We ran r2SCAN on KLiCd3O4 [Cm] and found that its cell volume per atom is 15.0 Å³/atom. When Na3NdO3 [Imma] is calculated with r2SCAN, the cell volume per atom is 15.8 Å³/atom. When 1T-Li2MnO2 is calculated with HSE06, the theoretical minimum direct band gap is 4.39 eV and the calculated density is 3.68 g/cm^3. We ran r2SCAN+rVV10 on rhombohedral O6Rb6TeTl8 [R-3] and found that its calculated density is 6.14 g/cm^3, its signed distance to the hull of all other phases (positive above) is 182 meV/atom and its crystal binding energy relative to isolated atoms is 2.89 eV per atom. When B19 PtV is calculated with r2SCAN, the largest local moment is 1.39 μ_B, the magnetization is 0.00 T, the magnitude of the spin polarization at the Fermi level is 0.0 % and the energy of the lowest non-ferromagnetic order relative to the ferromagnetic state is -113 meV per magnetic atom. We ran the RPA on formation and cohesion (on PBEsol's orbitals) on trigonal Al2Ge2Sr [P-3m1] and found that its energy of formation from the elements within the RPA is -0.48 eV per atom and its atomisation energy per atom within the random phase approximation (RPA) is 3.52 eV per atom. We ran PBE on rocksalt AlN and found that its K0 is 252 GPa. When it is measured, the bulk modulus is 295 GPa (powder, diamond anvil cell equation of state). We ran r2SCAN+rVV10 with independent particles and G0W0's gap, where absorption reaches 1 per μm on monoclinic In2MgSe4 [C2/m] (gap: G0W0, wavelength: 589, thickness: 500) (remark: by direct transitions alone, 0.22 eV above the indirect gap) and found that its optical absorption edge taken at α = 1 μm⁻¹ is 2.60 eV. When triclinic K2O7S2 [P1] is calculated with PBEsol, the calculated density is 2.31 g/cm^3. Measurements on K2O7S2 (C2/c) find a density of 2.512 g/cm³ (298 K). When RbMn2As2H [I4mm] is calculated with r2SCAN, the magnetic moment is 0.00 Bohr magnetons per atom. When CoFeF6 [P2/m] (double counting: following, kelvin: 600) is calculated with PBEsol+DMFT at 600 K, the relative DMFT spectral weight of the magnetic ions at the poorer gap edge (taken as 0 for no gap or a gap set by a wide band) is 81 %. We ran PBE on orthorhombic C4La3Ru [Immm] and found that its magnetic moment is 0.00 Bohr magnetons per atom. We ran r2SCAN on tetragonal CoNiS2Tl [I-4m2] and found that its magnetic moment is 0.00 Bohr magnetons per atom. We ran r2SCAN+rVV10 on orthorhombic Ca2Cl5Cs [Cmcm] and found that its magnetic moment is 0.00 Bohr magnetons per atom. When KCoVO4 [I-4] is calculated with r2SCAN+U, the ΔEf is -2.08 eV per atom. When orthorhombic AgHgIS [Pmma] is calculated with r2SCAN+rVV10, the cell volume per atom is 28.7 Å³/atom. In experiments on it, the volume is 29.06 Å³/atom (diffraction).